Calculated properties

Mg3ZnO4 [Pm-3m] by SevenNet-0 (machine-learned potential) -> cell volume per atom 9.8 Å³/atom
Ru₃Rh₄ [C2/m, #12] by DFT (PBE) -> cell volume per atom 13.9 Å³/atom
NdAu₂Si₂ [I4/mmm, #139] by DFT (PBEsol) (remark: not the ground state) -> cell volume per atom 18.5 Å³/atom [measured: volume 18.63 Å³/atom (diffraction)]
rock-salt gallium nitride by MACE-MPA-0 (machine-learned potential) -> cell volume per atom 9.7 Å³/atom [measured: GaN (P63mc): volume 11.52 Å³/atom (diffraction)]